First-principles data

## C<sub>2</sub>Hf<sub>3</sub>N<sub>2</sub>Zr<sub>3</sub> in R3, 1 + 1 superlattice
MS2 results
density of states within about 0.4 eV of the Fermi energy: 0.562 states/eV per atom

## Ca<sub>2</sub>N in R-3m
DFT-r2SCAN results
density of states within about 0.4 eV of the Fermi energy: 0.272 states/eV per atom

## TaSSe, sheet
MACE-MPA-0 (machine-learned potential) results
remark: doubtful: it includes the strain energy of another functional's geometry
formation energy: -0.95 eV per atom

## Al2LaSbO6 in P4/mmm, 2 + 2 superlattice
MACE-MPA-0 (machine-learned potential) results
mean atomic volume: 11.0 Å^3/atom

## CoRh in P4/mmm, 1 + 1 superlattice
DFT-PBEsol results
density of states within about 0.4 eV of the Fermi energy: 1.520 states/eV per atom
spin polarization ratio near the Fermi energy: -17.21 %
largest atomic spin magnetic moment: 1.826 Bohr magnetons

## SeTeW, two-dimensional structure, two layers, parallel, Te over Se
HSE06@PBE results
calculated lowest direct band-gap energy E<sub>dir</sub>: 1.445 eV

## BiPdPtSn in P3m1, 1 + 1 superlattice
PET-OMAD-S (machine-learned potential) results
formation energy: -0.42 eV per atom

## AlIrMo<sub>6</sub> in Pm-3, 1 + 1 superlattice
DFT-r2SCAN results
mean atomic volume: 15.3 Å^3/atom

## CsAuTe in Pmma
DFT-PBEsol results
mean atomic volume: 38.5 Å^3/atom
experiment: volume = 39.55 Å³/atom (diffraction)

## ZnCdTi2C2Se2 in Pmm2, 1 + 1 superlattice
DFT-PBE results
formation energy: -0.15 eV per atom

## S<sub>2</sub>Se<sub>2</sub>SnTa in P2/m, 2 + 2 superlattice
PBE+D3(BJ) results
calculated band-gap energy: 0.00 eV

## PtPdSi2 in Pmc21
DFT-PBE results
mean atomic volume: 15.2 Å^3/atom

## Nb2GaC MAX phase in P63/mmc
DFT-PBEsol results
remark: doubtful: it includes the strain energy of another functional's geometry
formation energy: -0.61 eV per atom

## BSb, two-dimensional structure, two layers, parallel, Sb over B
rev-vdW-DF2 results
remark: doubtful
EA: 4.57 eV

## BaBi<sub>4</sub>Mg<sub>4</sub>Sr in P-3m1, 1 + 1 superlattice
MACE-MPA-0 (machine-learned potential) results
compression modulus: 34 GPa

## Si6GeCSn4 in P-4m2, 1 + 1 superlattice
GFN1-xTB (tight binding) results
mean atomic volume: 22.9 Å^3/atom

## ZrSnS2Se2 in P3m1
rev-vdW-DF2 results
hole conductivity effective mass (directional harmonic mean): 0.607 m_e

## ordered NiSe<sub>0.5</sub>S<sub>0.5</sub> in R3m, 1 + 1 superlattice
PET-OMat-S (machine-learned potential) results
compression modulus: 110 GPa

## IrPt in P-6m2, 1 + 1 superlattice
rev-vdW-DF2 results
density of states within about 0.4 eV of the Fermi energy: 1.567 states/eV per atom

## CdHg<sub>2</sub>Se<sub>6</sub>Zn<sub>3</sub> in Cm
DFT-PBE results
formation energy: -0.49 eV per atom

## ordered InP<sub>0.5</sub>Sb<sub>0.5</sub> in R3m
LDA+SOC results
calculated band-gap energy: 0.00 eV

## AlHf<sub>3</sub>SnZr<sub>3</sub> in R-3, 2 + 2 superlattice
DFT-r2SCAN results
density of states within about 0.4 eV of the Fermi energy: 1.085 states/eV per atom

## EuSi<sub>4</sub>Sr in I-4m2
DFT-r2SCAN results
density of states within about 0.4 eV of the Fermi energy: 0.932 states/eV per atom
spin polarization ratio near the Fermi energy: 73.06 %
largest atomic spin magnetic moment: 6.442 Bohr magnetons

## GeC, sheet, two layers, turned 180°, C over C
revTPSS results
ionization potential (IP): 4.68 eV

## AlGa<sub>2</sub>InP<sub>4</sub> in P222<sub>1</sub>, 2 + 2 superlattice
GFN1-xTB (tight binding) results
mean atomic volume: 22.9 Å^3/atom

## IrO<sub>2</sub>, two-dimensional structure, two layers, turned 180°, O over a deeper O
r²SCAN+D3(BJ) results
vacuum work function: 6.65 eV

## AsBiGaIn in Pmm2
DFT-r2SCAN results
remark: doubtful: it includes the strain energy of another functional's geometry
formation energy: -0.17 eV per atom

## In2GaSe4, sheet, two layers, parallel, Se over In
PBE+D3(BJ) results
calculated band-gap energy: 0.00 eV

## Co<sub>2</sub>CuNiPt<sub>2</sub> in Pmm2, 1 + 1 superlattice
DFT-PBEsol results
spin polarization ratio near the Fermi energy: -58.06 %
largest atomic spin magnetic moment: 1.825 Bohr magnetons

## S<sub>2</sub>SeZn<sub>3</sub> in R3
DFT-PBE results
remark: doubtful: it includes the strain energy of another functional's geometry
formation energy: -0.78 eV per atom

## HgSSeZn in R3m, 1 + 1 superlattice
DFT (LDA) results
mean atomic volume: 22.9 Å^3/atom

## InS, two-dimensional structure, two layers, parallel, S over S
PBE+D3(BJ) results
EA: 4.63 eV